Compound, Symmetry, System, Functional, Remark, Result, experiment
ScTe, "P6₃/mmc, hexagonal", uniaxially strained by +1% along [0001], PET-MAD-S 1.6 (machine-learned potential), -, atomic volume 25 Å3/atom, "unstrained ScTe (P63/mmc): volume 24.71 Å³/atom (293 K, diffraction)"
MoTaHfSi₆, "P2, monoclinic", -, AM05, -, electronic density of states near the Fermi level (within about 0.2 eV) 0.281 states/eV per atom, -
GeO, "Cmc2₁, orthorhombic", -, HSE06@PBE, -, calculated electronic band gap 2.7 eV, -
InAg₂, "Cm, monoclinic", (001)-plane biaxial strain: +2.4%, r2SCAN, -, longest In–X distance (X = first-shell neighbor) 3.228 angstrom; lattice strain perpendicular to the (001) planes -2.368 %, -
GaSb, P4/mmm, -, r2SCAN, doubtful: it includes the strain energy of another functional's geometry, formation energy from the elements 0.3 eV atom⁻¹, GaSb (F-43m): formation enthalpy -41.9 kJ/mol
Nb₄Ta₄As₃P₅, "Pm, monoclinic", -, PBE, -, unit-cell parameter a 6.787 angstrom; unit-cell edge length b 3.387 angstrom; unit-cell edge length c 11.54 angstrom; crystal density 9.235 g/cm^3; mean nearest-neighbour (NN) spacing 2.550 angstrom; conventional unit-cell parameter β 90.04 deg, -
InGaAs2, P3m1, -, PET-OMAD-S (machine-learned potential), -, atomic volume 26 Å3/atom, -
NbTaS₃Se, "P3m1, trigonal", -, optB88-vdW, -, electronic density of states near the Fermi level (within about 0.2 eV) 0.849 states/eV per atom, -
NiBNP, "P6̄m2, hexagonal", (0001)-plane biaxial strain: +2.4%, PBE, doubtful, mean Fermi velocity ⟨vF⟩ 2.687 10⁵ m/s, -
Pb2ZrNbO6, Fm-3m, -, PBEsol, doubtful: it includes the strain energy of another functional's geometry, formation energy from the elements -2.3 eV atom⁻¹, -
Ti3GeO8, P3m1, -, PBEsol, -, CBM effective mass 1.33 m₀, -
Pb₃CuO₄, "Fmm2, orthorhombic", -, r²SCAN+rVV10, -, magnetic moment per atom 0.0 Bohr magnetons per atom, -